hybrid DFT (HSE06) run on MoB2S4 [P3m1] finished: calculated band-gap energy = 1.9 eV
r²SCAN+rVV10 run on Pt2HgIn3 [Pn-3m] finished: calculated band-gap energy = 0.0 eV
vdW-DF-cx run on molybdenum ditelluride [P-3m1, no. 164] finished: calculated band-gap energy = 0.0 eV; vs expt.: MoTe2 (P63/mmc): band gap = 1.0 eV (indirect, bulk)
DFT (r2SCAN) run on Hg2SnSiP4 [I-4, no. 82] finished: calculated band-gap energy = 0.8 eV
r²SCAN+rVV10 run on KAuS [C2/m] finished: calculated band-gap energy = 1.9 eV
hybrid DFT (HSE06) run on Cs4Cd2GeSiTe8 [Cc] finished: calculated band-gap energy = 1.3 eV
hybrid DFT (HSE06) run on AcTa7O19 [P1, no. 1] finished: calculated band-gap energy = 3.9 eV
DFT (r2SCAN) run on CaMnB4 [Pbam, no. 55] finished: calculated band-gap energy = 0.0 eV
r²SCANh run on Pb2Bi2Ti4O13 [Imm2, no. 44] finished: calculated band-gap energy = 1.7 eV
r²SCANh run on Ti7Ta4O24 [Pmmm] finished: calculated band-gap energy = 2.9 eV
hybrid DFT (HSE06) run on As2TeS2 [C2, no. 5] finished: calculated band-gap energy = 1.7 eV
hybrid DFT (HSE06) run on ScAsO3 [R-3, no. 148] finished: calculated band-gap energy = 4.2 eV
DD-r²SCANH with spin-orbit coupling run on zinc-blende gallium(III) arsenide finished: calculated band-gap energy = 1.4 eV; vs expt.: band gap = 1.42 eV (cubic, direct)
hybrid DFT (HSE06) run on CsGe8H [P21/m, no. 11] finished: calculated band-gap energy = 0.7 eV
hybrid DFT (HSE06) run on vacancy-ordered double perovskite Cs2TeBr6 [Fm-3m] finished: calculated band-gap energy = 2.5 eV; vs expt.: optical gap = 2.68 eV (powder, UV-visible absorption)
r²SCAN+U run on TlCuO [Cmcm, no. 63] finished: calculated band-gap energy = 1.2 eV
r²SCAN+rVV10 run on InTaS3 [Pnma] finished: calculated band-gap energy = 0.0 eV
hybrid DFT (HSE06) run on Zn13Sb10 [C2, no. 5] finished: calculated band-gap energy = 0.6 eV
hybrid DFT (HSE06) run on gallium [R-3m, no. 166], non-spin-polarized finished: calculated band-gap energy = 0.0 eV; vs expt.: Ga (phase not stated): band gap = 0 eV (a metal, no gap)
r²SCAN+U run on alpha-copper(II) molybdate finished: calculated band-gap energy = 2.1 eV
DFT (PBEsol) run on LiSr3CeMgCd4As7 [R3m] finished: calculated band-gap energy = 0.4 eV
DD-RSH-CAM run on TmAcSc2O6 [Pmc21, no. 26] (remark: 4f levels left out) finished: calculated band-gap energy = 7.3 eV
hybrid DFT (HSE06) run on BNH [Cmcm, no. 63] finished: calculated band-gap energy = 5.3 eV
DFT (r2SCAN) run on OsIr2ZnGa2Ge2 [Pnn2] finished: calculated band-gap energy = 0.2 eV